First-principles data

r2SCAN+D3(BJ)-ATM gives the Cs-Cu-Ag compound Cs4Cu3Ag (Pmm2, no. 25) (under biaxial strain of -1% in the (001) plane) a mean atomic volume of 38.2 A^3/atom.
HSE06 gives Er2Ni2Al (Immm) a mean atomic volume of 18.3 A^3/atom.
GGA-PBEsol gives KRbMg2Ag2Te4 (C222) a mean atomic volume of 30.3 A^3/atom.
r²SCAN gives ordered Ge0.3Si0.7 (Imm2, no. 44) (uniaxially strained by +0.5% along [010]) a mean atomic volume of 20.9 A^3/atom.
r²SCAN gives zinc-blende MnTe a mean atomic volume of 32.5 A^3/atom. Experiment gives MnTe (P63/mmc) a volume of 25.70 Å³/atom (300 K, diffraction).
SevenNet-0 (machine-learned potential) predicts that CaN6 (Fddd) has a mean atomic volume of 13.7 A^3/atom.
GGA-PBEsol gives Cu2BeSiS3Se (Cm) a mean atomic volume of 17.0 A^3/atom.
LDA gives TaP (tantalum phosphide) (I4_1md, no. 109) a mean atomic volume of 15.1 A^3/atom.
MS-B86bl gives CdCl6GeK2 (R3, no. 146) a mean atomic volume of 29.2 A^3/atom.
LDA gives InAl5AsSb5 (P3m1) (+3% biaxial strain in the (11-20) plane) a mean atomic volume of 29.4 A^3/atom.
r2SCAN+SOC gives ZrTaRu2 (P4/mmm) a mean atomic volume of 16.5 A^3/atom.
r²SCAN gives the Fe-Pd compound FePd3 (P4/mmm, no. 123) a mean atomic volume of 14.4 A^3/atom.
HSEsol+SOC predicts that TiNiSi4 (titanium nickel silicide) (C2/m, no. 12) has a mean atomic volume of 14.2 A^3/atom.
GAM gives ordered SnS0.125Se0.375Te0.5 (R-3m, no. 166) a mean atomic volume of 32.8 A^3/atom.
r2SCAN+rVV10 gives Cl3H4NSn (R3, no. 146) a mean atomic volume of 19.4 A^3/atom.
r²SCAN predicts that InAl3Ga2N6 (indium aluminum gallium nitride) (Cm, no. 8) (under biaxial strain of +1.5% in the (001) plane) has a mean atomic volume of 11.7 A^3/atom.
rev-vdW-DF2 predicts that STeW (R3m, no. 160) (under biaxial strain of -1% in the (0001) plane) has a mean atomic volume of 21.2 A^3/atom.
HSE06 predicts that Mo2InC (molybdenum indium carbide) (R3m, no. 160) has a mean atomic volume of 14.3 A^3/atom.
HSE06 predicts that Rb2CdBr4 (I4/mmm) has a mean atomic volume of 37.7 A^3/atom.
LDA predicts that CGe4Sn (I-4m2, no. 119) has a mean atomic volume of 19.5 A^3/atom.
LDA gives HfN2OTi (I4mm, no. 107) a mean atomic volume of 15.2 A^3/atom.
vdW-DF3-opt1 gives Hg3Mg3Se5Te (P3m1, no. 156) a mean atomic volume of 28.7 A^3/atom.
GGA-PBEsol predicts that Mg5TiAl2 (C222) has a mean atomic volume of 19.5 A^3/atom.
LDA predicts that GaAl2BN4 (I-4) (at 6 GPa) has a mean atomic volume of 9.1 A^3/atom.